Benchmark for BaCu2GeS4 (P3121)

Lattice constant a: calculated: r²SCAN 6.226 Å | expt.: 6.209 Å (single crystal, 296 K, single-crystal X-ray diffraction)
Band gap: calculated: HSE06, on the r²SCAN structure 2.39 eV; PBE0 3.16 eV; PBE+D3 1.09 eV; vdW-DF-cx 1.10 eV; Hartree-Fock 9.18 eV; LDA 0.98 eV; B3LYP 2.49 eV; r²SCAN+D3 1.54 eV; PBEsol 1.06 eV; HSE06 2.39 eV; rVV10 0.74 eV; PBE 0.91 eV; RPBE 0.86 eV; r²SCAN+rVV10 1.49 eV | expt.: 2.47 eV (powder); 2.49 eV (UV-vis diffuse reflectance)
Lattice constant c: calculated: r²SCAN 15.46 Å | expt.: 15.52 Å (single crystal, 296 K, single-crystal X-ray diffraction)